First-principles data

Within DFT-PBE, CuAu-ordered GaAlAs2 [P-4m2] is found to have a volume per atom of 23.6 Å³/atom.
LiSi [Immm] was studied in SCAN, where its volume per atom equals 19.0 Å³/atom. Measurements on LiSi (I41/a) find a volume of 15.70 Å³/atom (293 K, diffraction).
LaTaO2S2 [R-3m] was studied in DFT-PBEsol, where its E_form equals -1.87 eV atom⁻¹.
YMn3Ta3Ge6 [P6mm] was studied in DFT (r2SCAN), where its average DOS within approximately ±0.4 eV of the Fermi level equals 0.522 states/eV per atom, its near-E_F spin polarization equals -26.77 % and its largest on-site spin moment equals 3.485 μB.